Calculated properties

formula	symmetry	case	method	remark	result	measured
rhombohedral antimony(III) telluride	R-3m	strained +2.25% in shear between [1-100] and [0001]	rev-vdW-DF2	-	theoretical Eg 0.0 eV	unstrained Sb2Te3 (tetradymite, R-3m): band gap = 0.3 eV (298 K)
HfZrS₃	C2/m	+2.4% strain along the [100] axis, no transverse cell relaxation	PBEsol	-	DOS within ~0.2 eV of EF 0.442 states/eV per atom; energy relative to the unstrained structure 5.464 meV atom⁻¹; uniaxial normal stress (compression negative) 3.722 GPa	-
ZnFeIr₂	Fm-3m	-	SOGGA	-	softest optical mode frequency at q = 0 (negative if unstable) 153.9 cm-1	-
MgHg₃S₄	R3m	-	r2SCAN0	-	theoretical Eg 1.8 eV	-
Cu₁₀AlSn	P-62m	-	r²SCAN	-	reflectivity at 589 nm 76.20 %; absorption index k at 589 nm 3.783; n at 193 nm 1.222; absorption index k at 193 nm 1.854	-
RbIBr6	R-3m	-	PBEsol	-	bulk elastic modulus 11 GPa	-
MnPd₂Al₄	R-3m	fixed MnNi₂Al₄ cell	PBEsol	-	DOS within ~0.2 eV of EF 0.600 states/eV per atom; near-EF spin polarization -62.08 %; maximum spin magnetic moment on a single atom 1.441 Bohr magnetons; E_MAE (easy axis > 0) -0.014 meV atom⁻¹; magnetocrystalline anisotropy energy per unit volume (positive values favor an easy axis) -0.165 MJ/m³; orbital magnetic moment μL of the most magnetic species 0.055 Bohr magnetons	-
LiBa₂CuO₄	P4/mmm	-	PBEsol0	-	average volume per atom 15 A^3/atom	-
Hf₂SSeTe₂	Pmm2	-	r²SCAN	-	theoretical Eg 0.0 eV	-
C₁₈H₁₆O₂	P2₁/c	-	LDA	doubtful: it includes the strain energy of another functional's geometry	formation energy per atom -0.2 eV/atom	-
CaAuBi	P6₃mc	+3% isotropic strain within the (0001) plane	MS-PBEl	-	average volume per atom 27 A^3/atom	unstrained CaAuBi (F-43m): volume = 26.80 Å³/atom (diffraction)
C₁₆H₁₁ClO	P1	-	r2SCAN+D3(BJ)	-	formation energy per atom -0.1 eV/atom	-